Simulation summary

When CuAu-type IrNb is calculated with PET-OMAD-S (machine-learned potential) (remark: without LO-TO splitting), the top optical phonon is 205 cm-1.
When He in Pm$\bar{3}$n is calculated with HSE06+D3 (remark: doubtful: two programs disagree under rVV10), the volume is 36 Å³/atom.
We ran SevenNet-l3i5 (machine-learned potential) on Zr$_{2}$N$_{2}$O in I4/mmm (biaxial ε$_{∥}$ = -0.8%, (001) plane) and found that its volume is 18 Å³/atom.
When ordered Mg$_{0.5}$Cd$_{0.5}$Se in P2$_{1}$/m is calculated with PBEsol, the energy of formation is -0.8 eV/atom.
We ran PBEsol+DMFT on W$_{4}$NbZr in F$\bar{4}$3m and found that its largest lasting moment of a d shell in the paramagnet is 0.052 μB, its largest instantaneous moment of a d shell is 1.745 μB and its mass enhancement of the quasiparticles is 1.021.
We ran SevenNet-l3i5 (machine-learned potential) on anti-ThCr2Si2-type BiLa$_{2}$O$_{2}$ and found that its volume is 24 Å³/atom.
We ran SevenNet-l3i5 (machine-learned potential) on Mg$_{2}$BaO$_{3}$ in P$\bar{3}$m1 and found that its volume is 13 Å³/atom.
We ran HSE06+D3(BJ) on Nb$_{2}$S in P4/nmm (+1% strain applied along the [110] axis) (remark: without LO-TO splitting) and found that its top optical phonon is 343 cm-1.
When LaNaOSe in P4/nmm (on the lattice of LaAgOSe) is calculated with HSE06, the theoretical smallest direct gap is 3.838 eV.
When Co2C in Pnnm (-0.75% biaxial strain in the (001) plane) is calculated with PBEsol (remark: without LO-TO splitting), the top optical phonon is 716 cm-1.
We ran r²SCAN on Al$_{2}$B$_{4}$N$_{3}$P$_{3}$ in C222 and found that its theoretical band gap is 0.6 eV.
We ran rVV10 on VCaBr$_{5}$Cl in P1 and found that its volume is 29 Å³/atom.
When Nb$_{2}$LuLaO$_{8}$ in I$\bar{4}$ is calculated with HSE06, the energy of formation is -3.2 eV/atom.
When Hf2Zr2CN3 in Pmm2 (on the lattice of Hf2Ti2CN3) is calculated with WC, the theoretical band gap is 0.0 eV.
When Ti$_{2}$ZrTaN$_{4}$ in Pmm2 is calculated with SevenNet-l3i5 (machine-learned potential), the lowest optical phonon at the zone centre (negative if imaginary) is 114.8 cm⁻¹.
When ScAuGe in F-43m (on the lattice of ScAuSn) is calculated with MS2 (remark: doubtful: the gap is so narrow that the bands may be crossed or inverted), the theoretical smallest direct gap is 0.062 eV.
When Cu2ZnGeTe4 in I-4 (+1% uniaxial strain along [100]) is calculated with HISS+SOC, the theoretical band gap is 0.8 eV.
When CoCN2 in P63/mmc (-1% biaxial strain in the (0001) plane) is calculated with PBEsol (remark: without LO-TO splitting), the top optical phonon is 1934 cm-1.
We ran PBEsol on marcasite-type FeSe2 in Pnnm (at 8 GPa) and found that its volume is 15 Å³/atom. As measured, FeSe2 (Pnnm) at ambient pressure has a volume of 16.48 Å³/atom (50 K, diffraction).
We ran HSE06 on cubic ZnKF$_{3}$ (under an applied pressure of 15 GPa) and found that its theoretical band gap is 6.8 eV.
When KICl in P1 is calculated with DD-r2SCANH, the theoretical band gap is 4.0 eV.
We ran MS1 on ordered Sn$_{0.3}$Si$_{0.7}$ in I$\bar{4}$m2 (biaxial ε$_{∥}$ = -1%, (001) plane) and found that its density of states within about 0.2 eV of the Fermi level is 0.094 states/eV per atom, its energy relative to the unstrained cell is 2.423 meV/atom and its mean in-plane stress, positive in tension is -1.526 GPa.
When damiaoite (In$_{2}$Pt) (biaxial ε$_{∥}$ = +2.4%, (111) plane) is calculated with PET-OMAD-S (machine-learned potential) (remark: without LO-TO splitting), the top optical phonon is 138 cm-1.
We ran TM on PbCuSc in F$\bar{4}$3m and found that its volume is 20 Å³/atom.